[r2SCANh] Si2SeS3 in Cm: volume = 28.3 Å³ per atom
[DFT (r2SCAN)] Ag5Fe3Al2Se10 in Pm: volume = 24.3 Å³ per atom
[r2SCAN+U] KAgNiF5 in Pmmm: volume = 15.0 Å³ per atom
[DFT (PBE)] Ta6OsC3 in P63/mmc: volume = 14.0 Å³ per atom
[DFT (PBE)] La2MgCo6 in I41/amd: volume = 15.6 Å³ per atom
[HSE06+D3] Mg3Bi2 in P-3m1: volume = 26.0 Å³ per atom
[DFT (r2SCAN)] PbC6ClF in P1: volume = 14.7 Å³ per atom
[DFT (r2SCAN)] Sr3CoO5 in P63: volume = 15.5 Å³ per atom
[DFT (r2SCAN)] Eu(SCN)2 in C2/c: volume = 18.5 Å³ per atom [experiment: volume = 18.84 Å³/atom (diffraction)]
[DFT (r2SCAN)] RbBiF4 in P4/mmm: volume = 17.5 Å³ per atom
[hybrid DFT (HSE06)] Li2SiF6 in P42/m: volume = 11.3 Å³ per atom
[r2SCAN+U] HgFe2NbO6 in Immm: volume = 19.0 Å³ per atom
[DFT (r2SCAN)] CaPd3Ge2 in Imma: volume = 17.9 Å³ per atom
[r2SCAN+rVV10] K3Nb3Si2O13 in P31c: volume = 13.4 Å³ per atom [experiment: K3Nb3Si2O13 (P-62m): volume = 13.53 Å³/atom (diffraction)]
[DFT (r2SCAN)] hexagonal Na3Sb in P63/mmc: volume = 29.1 Å³ per atom [experiment: volume = 29.48 Å³/atom (diffraction)]
[r2SCAN+rVV10] CaCd2Sb2 in P-3m1: volume = 28.4 Å³ per atom [experiment: volume = 28.44 Å³/atom (diffraction)]
[r2SCAN+U] CrMoO4 in Pnc2: volume = 10.5 Å³ per atom
[r2SCAN+U] Cs2Mn3F8 in P-3m1: volume = 21.7 Å³ per atom
[DFT (PBE)] TlAgSe in Pnma: volume = 25.4 Å³ per atom [experiment: volume = 25.11 Å³/atom (diffraction)]
[DFT (PBE)] PrSeCl in Pnma: volume = 25.0 Å³ per atom
[DFT (PBEsol)] ZnAl2S4 in Fd-3m: volume = 17.7 Å³ per atom [experiment: volume = 17.88 Å³/atom (diffraction)]
[DFT (r2SCAN)] RuTeSe in P2/m: volume = 21.0 Å³ per atom
[r2SCAN+rVV10] CaBi2Cl2 in R-3m: volume = 32.8 Å³ per atom
[DFT (r2SCAN)] GdV2B6 in P6/mmm: volume = 9.1 Å³ per atom